Simulation summary

Calculations on TaNd3O7 in Cmcm, no. 63 with hybrid DFT (HSE06) yield an average volume per atom of 14.3 Å³ per atom. When TaNd3O7 (C2221) is measured, the volume is 14.38 Å³/atom (298 K, diffraction). Calculations on ordered ZrGeSb0.75As0.25 in P4mm, no. 99 with DFT (r2SCAN) yield a modulus of rigidity (G) of 78 GPa and a Young modulus of 188 GPa. With DFT (r2SCAN), we obtain for Ba2Pt2In in C2/c a ρ of 9.37 g cm⁻³, an energy above the convex hull of competing phases of 5 meV/atom, a cohesive energy (E_coh) of 4.41 eV/atom and a DOS(E_F) of 0.30 per eV per atom. Calculations on TiZr2Sr4O8Se2 in Pc, no. 7 with DFT (r2SCAN) yield an average volume per atom of 16.2 Å³ per atom. Calculations on UTh2La2O10 in R-3m, no. 166 with hybrid DFT (HSE06) yield a calculated smallest valence-to-conduction band separation at the same k-point of 2.98 eV. With r2SCAN+rVV10, we obtain for the (102) surface of Hf3Ge2As4 in Pnma a work function of 4.71 eV. Calculations on the (010) surface of Ag3Po in Pmmn, no. 59 (slab: large) with the study of adsorption in BEEF-vdW (on RPBE's structures) yield a standard deviation of the sulfur adsorption energy over the BEEF-vdW ensemble of 0.17 eV. Calculations on Sr3GeO in P63/mmc with hybrid DFT (HSE06) yield a net magnetic moment μ of 0.00 Bohr magnetons per atom. With DFT (r2SCAN), we obtain for Nb5Ge3B in I4/mcm, no. 140 a net magnetic moment μ of 0.00 Bohr magnetons per atom. With r2SCAN+U+rVV10, we obtain for Cu3O5B in P2_1/c, no. 14 a maximum on-site magnetic moment of 0.67 μ_B, a magnetization of 0.00 T and a ferromagnetic stabilization energy relative to the lowest competing magnetic order of -9 meV per magnetic atom. With r2SCAN+rVV10, we obtain for the (001) surface of AlN in P4/nmm, no. 129 an electron affinity E_ea calculated with a semilocal XC functional of 2.71 eV and a VBM depth below vacuum (semi-local functional) of 6.43 eV. Measurements on AlN (P63mc) find an ionisation energy of 9.5 eV (air-exposed epitaxial film, unchanged after sputter and anneal, synchrotron ARUPS). Measurements on AlN (phase not stated) find an electron affinity of 1.9 eV (clean surface, approximate). Calculations on Mg8Th6Na2RbP8N6H in I4/mmm, no. 139 with r2SCAN+rVV10 yield an incompressibility of 66 GPa. With HSE06+D3, we obtain for In2CaSe4 in R-3m, no. 166 an average volume per atom of 28.0 Å³ per atom. Calculations on the (001) surface of Al4GaNiCoZr in I4mm, no. 107 with DFT (r2SCAN) yield a γ_surf of 1.72 J m⁻². Calculations on Sc2MnAl3 in R-3m with DFT (r2SCAN) yield a ρ of 3.53 g cm⁻³, an energy above the convex hull of competing phases of -27 meV/atom, a cohesive energy (E_coh) of 4.18 eV/atom and a DOS(E_F) of 0.58 per eV per atom. With DFT-PBEsol, we obtain for LiZrIrSi in F-43m a net magnetic moment μ of 0.00 Bohr magnetons per atom. With the study of a defect (r2SCAN+rVV10, against HSE06's band edges), we obtain for Mg at the La position in BeBiLaBaS5 in P2_12_12_1, no. 19 a defect formation energy for a midgap Fermi level, minimized over the allowed atomic chemical potentials of 0.99 eV. With vdW-DF3-opt2, we obtain for alpha-SnS a ΔE_f of -0.54 eV/atom. Measurements on it find a formation enthalpy of -100 kJ/mol (298 K). With DFT (r2SCAN), we obtain for ZnBaSi in P-6m2, no. 187 an average formation energy E_f for a vacancy set of 1.74 eV. Calculations on Bi3NiLa4S in R3m, no. 160 with r2SCAN+rVV10 yield an average volume per atom of 30.0 Å³ per atom. Calculations on PbCa7Se6S2 in P4/mmm, no. 123 with r2SCAN+rVV10 yield a net magnetic moment μ of 0.00 Bohr magnetons per atom. With r2SCAN+U, we obtain for Ni5Ta3O12 in R-3 an incompressibility of 182 GPa. Calculations on the (10-1) surface of V2Pd2K2OS7 in P2_1, no. 4 with r2SCAN+U+rVV10 (remark: perhaps lowered by a distortion) yield a γ_surf of 0.84 J m⁻². Calculations on In2VO8As in Amm2, no. 38 with hybrid DFT (HSE06) yield a calculated energy gap of 4.17 eV.